Sb3AsS6, I-on-S substitution (site 4 of 6) in a sheet, site fraction 1/18 | PBEsol | calculated widest DOS gap near the Fermi level EF 0.712 eV | calculated electronic gap between occupied and empty levels 0.000 eV
rhombohedral RbAlSbH [R3m], neutral missing H atom, calculated in a cell of 32 atoms | PBEsol (remark: doubtful) | calculated widest DOS gap near the Fermi level EF 0.301 eV
Pb6SnS3Se4 [P1], neutral S-on-Pb antisite (site 1 of 6), 28-atom cell | HSE06 | calculated widest DOS gap near the Fermi level EF 0.561 eV | calculated electronic gap between occupied and empty levels 0.561 eV
tetragonal Cs2GeCl5Br [I4mm], Se-on-Br substitution, site fraction 1/4 | HSE06 (remark: doubtful) | calculated widest DOS gap near the Fermi level EF 1.560 eV
BZrN2Cl [I-4m2] | r²SCAN+rVV10 | calculated widest DOS gap near the Fermi level EF 2.966 eV | calculated electronic gap between occupied and empty levels 2.966 eV
tetragonal Ga2Se2Te [I41md], Cl-on-Se substitution, site fraction 1/12 | revTPSS | calculated widest DOS gap near the Fermi level EF 1.042 eV | calculated electronic gap between occupied and empty levels 0.000 eV
tetragonal ZrSiO4 [I41/amd], Ru-on-Si substitution, site fraction 1/8 | r2SCAN | calculated widest DOS gap near the Fermi level EF 1.077 eV | calculated electronic gap between occupied and empty levels 0.328 eV [measured: undoped ZrSiO4 (I41/amd): band gap 7.1 eV (estimate from synchrotron-excited luminescence spectra)]
cubic LaCu4In [F-43m], Ba-on-La substitution, site fraction 1/4 | HSE06 | calculated widest DOS gap near the Fermi level EF 0.288 eV | calculated electronic gap between occupied and empty levels 0.000 eV
hexagonal Ca3BPO3 [P63/mmc] | HSE06 | calculated widest DOS gap near the Fermi level EF 3.281 eV | calculated electronic gap between occupied and empty levels 3.281 eV
rhombohedral Ba2LaTaO6 [R-3], Ca-on-Ba substitution, site fraction 1/8 | r²SCAN+rVV10 | calculated widest DOS gap near the Fermi level EF 4.220 eV | calculated electronic gap between occupied and empty levels 4.220 eV
K3LaF6 [C2/m], Gd substituting for La, 1 in 4 | r2SCAN | calculated widest DOS gap near the Fermi level EF 6.213 eV | calculated electronic gap between occupied and empty levels 6.213 eV
tetragonal perovskite PbTiO3, P-on-Ti substitution, site fraction 1/8 | HSE06 | calculated widest DOS gap near the Fermi level EF 2.521 eV | calculated electronic gap between occupied and empty levels 0.000 eV | cell spin magnetic moment 1 μB | highest spin moment of any atom 0.154 μB